## InSbSe<sub>2</sub> in R-3m
r2SCAN+rVV10 results
bulk modulus: 44 GPa

## UB<sub>12</sub> in Fm-3m
DFT (r2SCAN) results
bulk modulus: 234 GPa
measured: bulk modulus = 249 GPa

## Ti<sub>3</sub>Si in Cmcm
DFT-PBEsol results
bulk modulus: 133 GPa

## LaMo6Se8 in R-3
DFT (r2SCAN) results
bulk modulus: 74 GPa

## ordered InAs<sub>0.875</sub>P<sub>0.125</sub> in F-43m
r2SCAN+rVV10 results
bulk modulus: 61 GPa

## full-Heusler Na<sub>2</sub>TlSb
r2SCAN+rVV10 results
bulk modulus: 29 GPa

## K<sub>2</sub>Zn<sub>5</sub>As<sub>4</sub> in Cmcm
DFT (r2SCAN) results
bulk modulus: 51 GPa

## HgGeSe in Imm2
r2SCAN+rVV10 results
bulk modulus: 49 GPa

## HfAg in P4/nmm
DFT (r2SCAN) results
bulk modulus: 127 GPa

## Ba2PrGaS5 in Ima2
DFT (r2SCAN) results
bulk modulus: 52 GPa

## Ru<sub>2</sub>Be<sub>2</sub>Ga in P4/mbm
DFT (r2SCAN) results
bulk modulus: 218 GPa

## YCu4Si2 in P42/mnm
DFT (r2SCAN) results
bulk modulus: 129 GPa